Calculated properties

crystal	symmetry	case	method	remark	result	observed
Mg2Ni3N	R-3m	-	GGA-PBEsol	-	formation enthalpy 0.1 eV atom⁻¹	-
nickel(II) selenide	P63/mmc	lattice fixed to that of NiS	GGA-PBEsol	-	net spin moment 0.0 μB/atom	-
cristobalite-like boron phosphate	-	+1% (100) biaxial strain	GGA-PBEsol	-	Poisson's ratio (Voigt–Reuss–Hill average) 0.092; longitudinal sound velocity vl (polycrystalline) 7.031 km s⁻¹; vt (polycrystal) 4.713 km s⁻¹; Debye temperature (elastic) 692.0 K	-
TiPd2	I4/mmm	-	GGA-PBE	-	formation enthalpy -0.6 eV atom⁻¹	-
RuO2	P42/mnm	+2% biaxial strain in the (001) plane	GFN1-xTB (tight binding)	-	strain energy Es 8.209 meV/atom; ⟨σ∥⟩ (tension positive) 5.269 GPa	-
AlB2-type NbB2	P6/mmm	+0.5% uniaxial strain along [0001]	WC	-	volume per atom 9 Å3/atom	-
SbCuS2	P3m1	-	PET-MAD-S 1.6 (machine-learned potential)	-	lowest optical phonon frequency at Γ (imaginary shown as negative) 37.17 cm-1	-
rock-salt NaCl	Fm-3m	-0.75% biaxial strain in the (001) plane	optB88-vdW	without LO-TO splitting	ω_max(Γ) 189 cm-1	NaCl (Fm-3m): highest zone-centre phonon = 164 cm⁻¹ (film, far-infrared transmission)